Relaxed structures from a DFT study of Au on Si's site in Si3N4 (P31c)

They can include metastable forms and reference structures, such as a clean host or a free molecule. Learned potentials proposed many of the starting structures, and made any amorphous part.

A periodic cell (AuN48Si35, charge -1, atomic moments summing to 1.6 μB), relaxed in r2SCAN with forces of up to 0.26 eV/Å left:
84
Lattice="3.8763 -6.7139 5.6197 -7.7525 0 5.6197 -3.8763 -6.7139 -5.6197" pbc="T T T"
N -3.847 -6.747 -3.999
N -2.69 -8.884 -2.616
N -6.35 -6.707 -2.586
N -2.595 -4.593 -2.597
N -5.03 -9.335 -1.296
N -8.787 -6.394 -1.275
N -1.03 -6.363 -1.268
N -1.145 -2.634 -1.275
Si -3.587 -8.361 -1.196
N -3.913 -6.648 -1.236
Si -5.534 -6.1 -1.174
Si -2.57 -5.568 -1.168
N -5.648 -4.374 -1.22
Au -1.401 -10.077 -0.179
Si -6.164 -9.59 -0.009
Si -7.968 -7.25 -0.005
Si -0.215 -7.171 0.032
Si -5.242 -3.247 0.009
Si -2.307 -2.88 -0.001
N -2.759 -8.544 0.224
N -6.331 -6.717 0.224
N -2.682 -4.564 0.222
N -5.585 -9.012 1.537
N -8.769 -7.037 1.538
N -1.053 -6.963 1.54
N -5.031 -4.05 1.533
N -1.687 -2.311 1.53
Si -10.298 -7.864 1.631
Si -1.62 -0.566 1.643
Si 0.327 -11.752 1.659
N -1.158 -10.985 1.745
Si -2.582 -7.758 1.658
Si -5.516 -7.274 1.652
N -3.917 -6.647 1.706
Si -3.575 -4.975 1.655
N -0.033 -4.507 2.428
N -3.89 -11.177 2.494
N -7.735 -4.483 2.484
Si 1.538 -3.864 2.699
Si -4.101 -12.863 2.811
Si -2.324 -10.518 2.839
Si -5.235 -10.147 2.806
Si -7.976 -6.164 2.819
Si -0.22 -6.19 2.818
Si -6.177 -3.814 2.791
Si -9.079 -3.442 2.799
Si -1.348 -3.447 2.796
N -6.521 -11.302 3.032
N -2.663 -8.816 3.023
N 1.337 -6.921 3.011
N -6.338 -6.693 3.048
N -2.645 -4.575 3.041
N -6.539 -2.134 3.015
N 2.185 -4.708 4.001
N -4.999 -9.346 4.335
N -5.537 -4.382 4.302
Si -3.553 -8.399 4.446
N -1.026 -6.386 4.356
Si 2.233 -6.314 4.366
Si -7.415 -1.732 4.45
Si -6.459 -12.305 4.454
N -3.874 -6.699 4.473
Si -5.5 -6.11 4.454
Si -2.559 -5.573 4.458
N -0.006 -8.945 5.304
N -7.575 -8.768 5.284
N -3.852 -2.214 5.268
Si -6.133 -9.606 5.621
Si -0.223 -7.258 5.625
Si -5.189 -3.256 5.566
N -6.522 -11.291 5.848
N -2.627 -8.789 5.839
N 1.433 -6.768 5.822
N -2.662 -4.562 5.844
N -6.478 -2.13 5.82
N -6.318 -6.609 5.875
N -5.476 -9.043 7.123
N -5.025 -4.064 7.078
Si -5.513 -7.312 7.236
N -1.033 -7.003 7.154
Si -2.567 -7.812 7.266
N -3.89 -6.696 7.281
Si -3.579 -4.993 7.265
N -3.857 -6.768 10.072

A periodic cell (AuN48Si35, atomic moments summing to 0.8 μB), relaxed in r2SCAN with forces of up to 0.13 eV/Å left:
84
Lattice="3.8763 -6.7139 5.6197 -7.7525 0 5.6197 -3.8763 -6.7139 -5.6197" pbc="T T T"
N -3.862 -6.751 -3.983
N -2.688 -8.892 -2.625
N -6.353 -6.725 -2.564
N -2.592 -4.605 -2.604
N -5.022 -9.356 -1.283
N -1.016 -6.351 -1.264
N -1.151 -2.633 -1.26
Si -3.569 -8.399 -1.212
N -3.895 -6.69 -1.205
N -8.804 -6.383 -1.25
Si -5.527 -6.128 -1.158
Si -2.568 -5.579 -1.168
N -5.631 -4.399 -1.22
Au -1.147 -10.023 -0.263
Si -6.169 -9.599 -0.002
Si -7.974 -7.255 0.012
Si -5.237 -3.269 0.017
Si -2.313 -2.888 0.011
Si -0.198 -7.069 0.068
N -2.609 -8.645 0.159
N -6.332 -6.732 0.236
N -2.684 -4.577 0.219
N -5.568 -9.029 1.539
N -8.779 -7.023 1.548
N -5.029 -4.084 1.54
N -1.702 -2.324 1.545
Si -10.303 -7.859 1.633
Si -2.545 -7.813 1.642
N -1.058 -6.953 1.555
Si -3.568 -5.013 1.648
Si 0.298 -11.761 1.685
N -1.177 -10.985 1.735
Si -5.509 -7.295 1.655
N -3.887 -6.711 1.653
Si -1.633 -0.589 1.664
N -0.064 -4.511 2.393
N -3.903 -11.198 2.512
N -7.727 -4.483 2.494
Si 1.492 -3.872 2.714
Si -4.106 -12.883 2.829
Si -2.336 -10.549 2.849
Si -5.239 -10.16 2.81
Si -7.961 -6.162 2.82
Si -0.232 -6.179 2.839
Si -6.166 -3.813 2.804
Si -1.371 -3.46 2.801
Si -9.066 -3.446 2.826
N -6.545 -11.291 3.04
N -2.662 -8.846 3.014
N 1.351 -6.87 3.018
N -2.657 -4.598 3.044
N -6.543 -2.134 3.027
N -6.323 -6.701 3.052
N 1.945 -4.659 4.159
N -4.996 -9.347 4.339
N -5.535 -4.381 4.319
Si -6.477 -12.307 4.441
Si -3.537 -8.404 4.442
N -1.026 -6.394 4.372
Si 2.19 -6.291 4.416
N -3.867 -6.711 4.464
Si -5.483 -6.105 4.453
Si -2.558 -5.583 4.465
Si -7.428 -1.719 4.456
N -0.011 -8.959 5.31
N -3.861 -2.222 5.3
N -7.519 -8.679 5.413
Si -0.236 -7.276 5.645
Si -5.203 -3.264 5.595
Si -6.074 -9.57 5.654
N -6.654 -11.226 5.804
N -2.624 -8.805 5.84
N -2.673 -4.569 5.847
N -6.485 -2.12 5.824
N 1.417 -6.792 5.854
N -6.29 -6.582 5.891
N -5.042 -4.082 7.122
N -5.444 -9.035 7.155
N -1.036 -7.018 7.173
Si -2.566 -7.827 7.27
Si -5.495 -7.295 7.259
N -3.876 -6.699 7.285
Si -3.58 -4.999 7.262
N -3.891 -6.742 10.075

A periodic cell (AuN48Si35, charge +1, net moment 2 μB), relaxed in HSE06 with forces of up to 0.13 eV/Å left:
84
Lattice="3.8763 -6.7139 5.6197 -7.7525 0 5.6197 -3.8763 -6.7139 -5.6197" pbc="T T T"
N -3.868 -6.76 -3.977
N -2.658 -8.882 -2.62
N -6.35 -6.692 -2.574
N -2.612 -4.587 -2.607
N -5.012 -9.343 -1.288
N -1.022 -6.322 -1.29
N -1.165 -2.619 -1.279
Si -3.533 -8.432 -1.199
N -3.87 -6.717 -1.184
N -8.82 -6.346 -1.238
Si -5.511 -6.146 -1.151
Si -2.572 -5.571 -1.164
N -5.611 -4.41 -1.211
Au -1.034 -10.066 0.018
Si -6.172 -9.584 -0.017
Si -7.984 -7.248 0.005
Si -0.206 -7.081 0.004
Si -5.226 -3.269 0.026
Si -2.314 -2.878 0.005
N -2.576 -8.772 0.19
N -6.335 -6.741 0.228
N -2.688 -4.566 0.213
N -5.564 -9.02 1.526
N -8.795 -6.992 1.531
N -1.016 -7.01 1.525
N -5.029 -4.093 1.54
N -1.696 -2.317 1.536
Si -10.297 -7.864 1.629
Si -2.537 -7.836 1.634
Si -5.502 -7.29 1.644
N -3.867 -6.723 1.642
Si -3.563 -5.014 1.644
Si 0.293 -11.801 1.724
N -1.263 -11.065 1.719
Si -1.647 -0.59 1.654
N -0.033 -4.498 2.426
N -3.92 -11.191 2.521
N -7.75 -4.456 2.462
Si 1.533 -3.851 2.713
Si -4.12 -12.871 2.831
Si -5.25 -10.148 2.792
Si -0.234 -6.168 2.823
Si -7.966 -6.136 2.793
Si -6.178 -3.812 2.79
Si -9.085 -3.423 2.807
Si -1.353 -3.449 2.799
Si -2.381 -10.558 2.909
N -6.551 -11.278 3.022
N -2.634 -8.852 3.023
N 1.371 -6.798 3.015
N -6.327 -6.677 3.027
N -2.63 -4.603 3.025
N -6.558 -2.132 3.017
N 2.107 -4.586 4.138
N -4.973 -9.347 4.327
N -5.55 -4.378 4.306
Si -6.508 -12.296 4.409
Si -3.517 -8.389 4.443
N -1.031 -6.404 4.352
Si 2.215 -6.249 4.417
Si -5.484 -6.099 4.433
N -3.867 -6.703 4.451
Si -2.553 -5.575 4.454
Si -7.432 -1.721 4.451
N -7.558 -8.691 5.104
N -0.01 -8.951 5.314
N -3.866 -2.209 5.284
Si -6.092 -9.514 5.589
Si -0.237 -7.269 5.634
Si -5.203 -3.258 5.575
N -6.826 -11.154 5.778
N -2.618 -8.804 5.841
N 1.416 -6.77 5.84
N -2.671 -4.556 5.83
N -6.487 -2.117 5.819
N -6.303 -6.627 5.854
N -5.546 -9.014 7.131
N -5.045 -4.086 7.088
Si -5.502 -7.268 7.248
N -1.036 -7.008 7.17
Si -3.583 -4.99 7.239
Si -2.565 -7.819 7.266
N -3.879 -6.695 7.273
N -3.888 -6.743 10.079

A periodic cell (AuN48Si35, charge +1), relaxed in DD-RSH-CAM with forces of up to 0.15 eV/Å left:
84
Lattice="3.8763 -6.7139 5.6197 -7.7525 0 5.6197 -3.8763 -6.7139 -5.6197" pbc="T T T"
N -3.865 -6.754 -3.986
N -2.668 -8.887 -2.634
N -6.353 -6.696 -2.581
N -2.599 -4.601 -2.623
N -5.018 -9.342 -1.289
N -1.018 -6.326 -1.282
N -1.162 -2.619 -1.273
Si -3.543 -8.422 -1.215
N -3.876 -6.712 -1.199
N -8.818 -6.357 -1.241
Si -5.514 -6.144 -1.162
Si -2.573 -5.573 -1.175
N -5.61 -4.41 -1.229
Au -1.046 -10.041 -0.067
Si -6.172 -9.584 -0.013
Si -7.981 -7.25 0.009
Si -0.206 -7.052 0.029
Si -5.228 -3.276 0.018
Si -2.316 -2.88 0.008
N -2.559 -8.738 0.152
N -6.33 -6.747 0.219
N -2.696 -4.568 0.202
N -5.56 -9.024 1.528
N -8.79 -6.991 1.534
N -1.027 -6.987 1.539
N -5.031 -4.096 1.535
N -1.695 -2.322 1.539
Si -10.296 -7.856 1.624
Si -2.536 -7.835 1.62
Si -5.5 -7.291 1.639
N -3.866 -6.724 1.629
Si -3.564 -5.017 1.635
Si 0.289 -11.786 1.704
N -1.246 -11.055 1.721
Si -1.642 -0.594 1.655
N -0.041 -4.499 2.437
N -3.917 -11.195 2.532
N -7.743 -4.46 2.484
Si 1.517 -3.856 2.713
Si -4.118 -12.875 2.831
Si -5.244 -10.151 2.796
Si -0.238 -6.165 2.834
Si -7.962 -6.137 2.802
Si -6.173 -3.814 2.794
Si -1.362 -3.452 2.801
Si -9.077 -3.429 2.818
Si -2.374 -10.554 2.884
N -6.545 -11.286 3.012
N -2.657 -8.851 3.004
N 1.377 -6.78 3.007
N -6.32 -6.671 3.022
N -2.628 -4.614 3.018
N -6.566 -2.136 3.009
N 1.994 -4.603 4.19
N -4.982 -9.346 4.332
N -5.543 -4.376 4.31
Si -6.499 -12.299 4.401
Si -3.522 -8.392 4.434
N -3.866 -6.705 4.445
N -1.031 -6.407 4.359
Si 2.208 -6.271 4.426
Si -5.481 -6.098 4.429
Si -7.43 -1.719 4.447
Si -2.555 -5.578 4.451
N -7.527 -8.664 5.218
N -0.012 -8.959 5.326
N -3.864 -2.212 5.308
Si -6.074 -9.523 5.614
Si -0.241 -7.281 5.639
Si -5.201 -3.259 5.584
N -6.827 -11.151 5.751
N -2.611 -8.801 5.827
N 1.418 -6.806 5.836
N -2.684 -4.554 5.822
N -6.477 -2.108 5.812
N -6.297 -6.615 5.856
N -5.519 -9.015 7.145
N -5.048 -4.09 7.104
Si -5.496 -7.266 7.247
N -1.037 -7.013 7.17
Si -3.581 -4.995 7.234
Si -2.566 -7.824 7.259
N -3.875 -6.696 7.265
N -3.889 -6.738 10.068

A periodic cell (AuN48Si35, net moment 3 μB), relaxed in DD-RSH-CAM with forces of up to 0.25 eV/Å left:
84
Lattice="3.8763 -6.7139 5.6197 -7.7525 0 5.6197 -3.8763 -6.7139 -5.6197" pbc="T T T"
N -3.856 -6.74 -3.988
N -2.697 -8.888 -2.627
N -6.326 -6.681 -2.591
N -2.55 -4.63 -2.587
N -5.036 -9.345 -1.294
N -8.782 -6.402 -1.263
N -1.016 -6.387 -1.266
N -1.15 -2.628 -1.267
Si -3.584 -8.4 -1.205
N -3.884 -6.687 -1.205
Si -5.512 -6.127 -1.157
Si -2.549 -5.591 -1.152
N -5.624 -4.396 -1.188
Au -1.279 -10.146 -0.047
Si -6.166 -9.596 0.001
Si -7.966 -7.266 0.008
Si -0.204 -7.188 0.021
Si -5.222 -3.258 0.037
Si -2.304 -2.888 0.009
N -2.739 -8.673 0.22
N -6.321 -6.755 0.221
N -2.686 -4.57 0.219
N -5.57 -9.028 1.545
N -8.773 -7.021 1.541
N -1.034 -7.019 1.535
N -1.685 -2.315 1.535
Si -10.295 -7.856 1.63
N -5.02 -4.072 1.552
Si -1.622 -0.581 1.645
Si 0.365 -11.77 1.694
Si -2.573 -7.808 1.656
Si -5.505 -7.293 1.651
N -3.891 -6.687 1.674
Si -3.566 -5.002 1.653
N -1.085 -10.88 1.828
N -0.042 -4.508 2.433
N -3.874 -11.191 2.52
N -7.724 -4.482 2.508
Si 1.522 -3.859 2.696
Si -4.094 -12.873 2.825
Si -5.221 -10.158 2.812
Si -7.967 -6.16 2.82
Si -0.23 -6.187 2.814
Si -6.167 -3.823 2.807
Si -1.357 -3.453 2.801
Si -9.058 -3.446 2.821
Si -2.336 -10.529 2.911
N -6.502 -11.32 3.025
N -2.673 -8.835 3.036
N 1.371 -6.83 2.997
N -6.324 -6.683 3.034
N -2.627 -4.607 3.031
N -6.549 -2.143 3.018
N 2.147 -4.629 4.055
N -4.981 -9.362 4.349
N -5.539 -4.39 4.322
Si -6.452 -12.319 4.443
N -1.02 -6.399 4.355
Si 2.235 -6.273 4.382
Si -5.491 -6.118 4.447
Si -3.543 -8.398 4.46
N -3.869 -6.704 4.468
Si -2.552 -5.583 4.459
Si -7.419 -1.728 4.453
N -7.555 -8.793 5.229
N 0.004 -8.951 5.33
N -3.854 -2.227 5.304
Si -6.105 -9.614 5.626
Si -0.221 -7.267 5.631
Si -5.189 -3.266 5.585
N -6.587 -11.285 5.834
N -2.605 -8.791 5.843
N 1.437 -6.765 5.824
N -2.671 -4.565 5.836
N -6.47 -2.12 5.821
N -6.308 -6.67 5.854
N -5.502 -9.051 7.143
N -5.036 -4.092 7.092
Si -5.496 -7.312 7.239
N -1.019 -7.01 7.165
Si -2.553 -7.819 7.272
N -3.877 -6.707 7.279
Si -3.57 -5.004 7.259
N -3.866 -6.757 10.071
